First-principles data

formula & space group & system & theory & remark & result & measured \\
\hline
AlB$_{2}$NP$_{2}$ & P3m1 & - & PBE & - & volume 11.9 Å³/atom & - \\
tetragonal perovskite KNbO$_{3}$ & - & - & r²SCAN+D3(BJ) & - & lowest optical phonon at the zone centre (negative if imaginary) -117.9 cm⁻¹; mean electronic relative permittivity 5.144; long-wavelength refractive index (mean over directions) 2.268; birefringence (extraordinary less ordinary index) -0.196 & KNbO3 (Amm2): electronic permittivity = 4.69, refractive index = 2.3; KNbO3 (orthorhombic, Amm2): size of the birefringence = 0.1323 (single crystal, at 1064 nm) \\
colquiriite-type CaF$_{6}$LiV & P-31c & - & PBE & doubtful & largest spin moment on one atom 1.520 μB & - \\
HfO$_{4}$Zr & P-4m2 & ε = +3% along [110], all other strain components zero & SCAN & doubtful & hole mass (harmonic mean over directions) 1.450 m_e & - \\
wurtzite CGe & P6$_{3}$mc & wurtzite-type initial configuration & PBEsol & - & energy relative to the P63mc structure 2.98 meV/atom & - \\
CdMgO$_{4}$Zn$_{2}$ & P1 & - & SevenNet-0 (machine-learned potential) & - & formation energy -1.61 eV/atom & - \\
C$_{3}$HfSi$_{2}$ & P6$_{3}$mc & - & PBEsol & doubtful: it includes the strain energy of another functional's geometry & formation energy -0.04 eV/atom & - \\
NbSbSe$_{4}$ & P-6m2 & - & rVV10 & - & elastic constant C33 42.16 GPa; elastic constant C44 0.88 GPa & - \\
HfO$_{8}$Zr$_{3}$ & P-4m2 & biaxially strained by +1.5% in the (001) plane & PBE & - & strain normal to the (001) plane -0.563 % & - \\
low cristobalite (O$_{2}$Si) & - & - & PBEsol & - & volume 14.9 Å³/atom & volume = 14.27 Å³/atom (296 K, diffraction) \\
MnPdTe2 & P-3m1 & -1% uniaxial strain along [0001] & PBEsol & - & density of states within about 0.2 eV of the Fermi level 0.538 states/eV per atom; spin polarisation near the Fermi level 10.38 %; largest spin moment on one atom 3.497 μB; energy relative to the unstrained cell 0.419 meV/atom; uniaxial stress, positive in tension -0.647 GPa & - \\
GaSb & - & free-standing 2D crystal & HSE06 & doubtful: this k-mesh is coarse for a metal & work function 5.30 eV & - \\
Co$_{3}$Fe$_{2}$ & I4/mmm & - & PBE & doubtful & spin polarisation near the Fermi level -60.91 % & - \\
MoSTe$_{3}$V & P3m1 & with the lattice vectors of WMoSTe$_{3}$ & rVV10 & doubtful & density of states within about 0.2 eV of the Fermi level 0.207 states/eV per atom; spin polarisation near the Fermi level -26.25 % & - \\
W3MoS6Te2 & Pm & - & PBE0@PBE & - & calculated band gap 1.77 eV & - \\
Ir$_{5}$Sn$_{7}$ & I4mm & biaxially strained by -3% in the (001) plane & PBE & - & energy relative to the unstrained cell 34.41 meV/atom; mean in-plane stress, positive in tension -9.621 GPa & - \\
MoReS$_{4}$ & Cm & - & PBEsol & - & density of states within about 0.2 eV of the Fermi level 0.441 states/eV per atom & - \\
α-NaO$_{3}$V & - & biaxially strained by +1% in the (100) plane & PBEsol & doubtful & hole mass (harmonic mean over directions) 4.431 m_e & - \\
FeH$_{2}$O$_{2}$ & - & free-standing 2D crystal, biaxial in-plane strain ε = +0.5% & LDA & - & net magnetic moment 0.80 μB/atom & - \\
stannite Cu$_{2}$MnS$_{4}$Sn & - & biaxially strained by +1.5% in the (100) plane & PBEsol & - & density of states within about 0.2 eV of the Fermi level 0.128 states/eV per atom; spin polarisation near the Fermi level 19.11 %; largest spin moment on one atom 3.998 μB & Cu2MnS4Sn (I-42m): ordered moment = 4.28 μB (for Mn, at 2 K, by neutron diffraction, on a single crystal) \\
MoReSe$_{4}$ & P-6m2 & external pressure of 4.5 GPa & LDA & - & density of states within about 0.2 eV of the Fermi level 0.509 states/eV per atom & - \\
TiS2 & P63/mmc & at 4 GPa & PBE & doubtful: it includes the strain energy of another functional's geometry & enthalpy relative to the P42/nmc structure -171.4 meV/atom & - \\
NaSbTe2 & R-3m & - & PBE+D3(BJ) & - & calculated band gap 0.71 eV & NaSbTe2 (alloy, Fm-3m): band gap = 0.47 eV \\
Ba3Ti2ZrO9 & Cmmm & -0.8% biaxial strain in the (001) plane & revTPSS & - & mean electron effective mass 0.63 m_e & - \\
CdO$_{3}$Sn$_{2}$ & P2$_{1}$/m & - & PBE & - & formation energy -1.10 eV/atom & - \\
CoAg & R-3m & spins alternating (10-11) planes & WC & - & volume 13.9 Å³/atom & - \\
FeCo7 & P-6m2 & +0.8% biaxial strain in the (0001) plane & PBEsol & doubtful & energy relative to the unstrained cell 2.048 meV/atom & - \\
CrHfN$_{2}$ & Imm2 & - & PBE & - & density 10.14 g/cm³; mean distance to the nearest neighbour 2.137 Å; lattice constant a 3.082 Å; lattice constant b 10.71 Å; lattice constant c 5.131 Å; mean distance from the Cr site to its 6 nearest neighbours 2.182 Å & - \\
AsO$_{6}$PbSb & P312 & - & optB86b-vdW & - & hole mass (harmonic mean over directions) 0.676 m_e & - \\
S$_{2}$V & - & free-standing 2D crystal & r²SCAN & doubtful & density of states within about 0.2 eV of the Fermi level 0.329 states/eV per atom; largest spin moment on one atom 0.791 μB & - \\
ScGa2AlN4 & P3m1 & at 8 GPa & WC & - & calculated band gap 2.72 eV & - \\
ZrTiO4 & Cmmm & +2.25% shear strain between [100] and [001] & HSE06 & - & calculated band gap 3.59 eV & unstrained ZrTiO4 (alloy, Pbcn): band gap = 3.65 eV (diffuse reflectance at room temperature) \\